Benchmark for Lu2SiO5 (P21/c)

### Volume
| source | value | notes |
|---|---|---|
| lab | 12.04 Å³/atom | diffraction |
| PET-OMat-S (machine-learned potential) | 12.35 Å³/atom | calculated |
| r2SCAN+rVV10 | 11.96 Å³/atom | calculated |
| r2SCAN | 12.14 Å³/atom | calculated |
| PBE | 12.39 Å³/atom | calculated |